InGaBP₃ [Cm, monoclinic] by CAM-B3LYP → calculated direct band gap 4.191 eV
ramsdellite-type titanium dioxide, with the lattice vectors of ZrO₂ by AM05 → calculated direct band gap 2.896 eV [measured: unstrained TiO2 (anatase, I41/amd): smallest direct gap 3.5 eV]
BaVAsO₆ [P312, trigonal] by GW (G0W0 from r2SCAN) → calculated direct band gap 3.194 eV
YBi₂O₄Br [P4/mmm, tetragonal] by PBE0-1/3+SOC → calculated direct band gap 3.909 eV
ordered Hg₀.₅Zn₀.₅Se [Cm, monoclinic], external pressure of 1 GPa by GW (G0W0 from HSE06) → calculated direct band gap 1.116 eV
Al2O3 [R3m], on the lattice of Ga2O3 by DFT-r2SCAN → calculated direct band gap 3.936 eV [measured: unstrained Al2O3 (R-3c): band gap 8.8 eV]
CuAu-ordered Ga₀.₅Al₀.₅N, external pressure of 3 GPa by GLLB-SC → calculated direct band gap 4.677 eV
BaMgPH [P6₃mc, hexagonal], -2% (0001) biaxial strain by DFT-HSE06 → calculated direct band gap 2.300 eV, strain energy per atom 6.201 meV/atom, mean in-plane normal stress in the tension-positive convention -2.221 GPa
Cs₂Al₂P₂S [C2/m, monoclinic], -1% (001) biaxial strain by DFT-HSE06 → calculated direct band gap 2.801 eV, strain energy per atom 1.459 meV/atom, mean in-plane normal stress in the tension-positive convention -0.853 GPa
Sc₃InAlN₅ [R3m, rhombohedral] by DFT-HSE06 → calculated direct band gap 2.848 eV
Sn₃SeS₅ [P3m1, trigonal], +1.5% (0001) biaxial strain by evGW0@r2SCAN → calculated direct band gap 2.264 eV
CsRb2Au3P2 [R-3m] by DD-r2SCANH → calculated direct band gap 2.158 eV